Compound; Symmetry; Case; Functional; Remark; Result; lab value
Co3RuY2; R-3m; -; HSE06 hybrid DFT; -; "elastic stiffness constant C44 -162.8 GPa; maximum atom-resolved spin moment 2.071 μ_B"; -
GaInPSb; Cc; -; DFT-LDA; -; heat of formation -0.20 eV/atom; -
Y2PdAg; P4/mmm; -; HSE03; without LO-TO splitting; ω_max(Γ) 168 1/cm; -
Mg2Si2P3Sb; C2; -; MS1; doubtful; hole conductivity effective mass (directional harmonic mean) 0.358 m_0; -
Zr4GaN3; Pm-3m; -; DFT (PBEsol); -; average volume per atom 13.8 A^3/atom; -
Nb4Co3Ir; I4/mmm; -; MACE-MPA-0 (machine-learned potential); -; average volume per atom 14.8 A^3/atom; -
4H-ZnS; P6_3mc; ε_[0001] = -1%, uniaxial; BEEF-vdW; -; average volume per atom 20.4 A^3/atom; unstrained ZnS (4-layer polytype, P63mc): volume 19.81 Å³/atom (diffraction)
MnYSi; P4/nmm; -; HSE06 hybrid DFT; -; calculated Eg 0.00 eV; -